{"formula": "MoSi2-type Al2Fe", "sg": "I4/mmm", "xc": "DFT-PBE", "remark": "without LO-TO splitting", "highest phonon wavenumber at q = 0 (without LO–TO splitting) [cm^-1]": 455}
{"formula": "AlB2N3", "sg": "Cm", "xc": "DFT-PBE", "remark": "without LO-TO splitting", "highest phonon wavenumber at q = 0 (without LO–TO splitting) [cm^-1]": 1284}
{"formula": "beta-GaSe", "measured": "highest zone-centre phonon = 306.4 cm⁻¹ (hexagonal layered (beta), single crystal, Raman scattering)", "xc": "PBE+D3(BJ)", "remark": "without LO-TO splitting", "highest phonon wavenumber at q = 0 (without LO–TO splitting) [cm^-1]": 310}
{"formula": "hcp Co", "sg": "P63/mmc", "xc": "MEAM (force field)", "remark": "without LO-TO splitting", "highest phonon wavenumber at q = 0 (without LO–TO splitting) [cm^-1]": 269}
{"formula": "CGeSnTi", "sg": "Pmm2", "xc": "PET-OMat-S (machine-learned potential)", "remark": "without LO-TO splitting", "highest phonon wavenumber at q = 0 (without LO–TO splitting) [cm^-1]": 578}
{"formula": "sinoite (N2OSi2)", "case": "-3% equibiaxial strain in (001)", "xc": "DFT-PBEsol", "remark": "without LO-TO splitting", "highest phonon wavenumber at q = 0 (without LO–TO splitting) [cm^-1]": 1077}
{"formula": "AsClGa2", "sg": "Pmn2_1", "case": "+1% equibiaxial strain in (001)", "xc": "PET-MAD-S 1.6 (machine-learned potential)", "remark": "without LO-TO splitting", "highest phonon wavenumber at q = 0 (without LO–TO splitting) [cm^-1]": 293}
{"formula": "strontium calcium zirconium oxide (SrCaZr2O6)", "sg": "P4/mmm", "xc": "MACE-MPA-0 (machine-learned potential)", "remark": "without LO-TO splitting", "highest phonon wavenumber at q = 0 (without LO–TO splitting) [cm^-1]": 798}
{"formula": "zirconium telluride (ZrTe2)", "sg": "P-3m1", "case": "+2.25% equibiaxial strain in (0001)", "xc": "optB88-vdW", "remark": "without LO-TO splitting", "highest phonon wavenumber at q = 0 (without LO–TO splitting) [cm^-1]": 200}
{"formula": "C2SiZr", "sg": "P3m1", "xc": "PET-OMat-S+D3(BJ) (machine-learned potential)", "remark": "without LO-TO splitting", "highest phonon wavenumber at q = 0 (without LO–TO splitting) [cm^-1]": 869}
{"formula": "half-Heusler AgMgSb", "case": "-1.2% equibiaxial strain in (001)", "xc": "DFT-PBEsol", "remark": "without LO-TO splitting", "highest phonon wavenumber at q = 0 (without LO–TO splitting) [cm^-1]": 187}
{"formula": "HgZnS2", "sg": "P3m1", "case": "-0.8% uniaxial strain along [0001]", "xc": "DFT-PBE", "remark": "without LO-TO splitting", "highest phonon wavenumber at q = 0 (without LO–TO splitting) [cm^-1]": 310}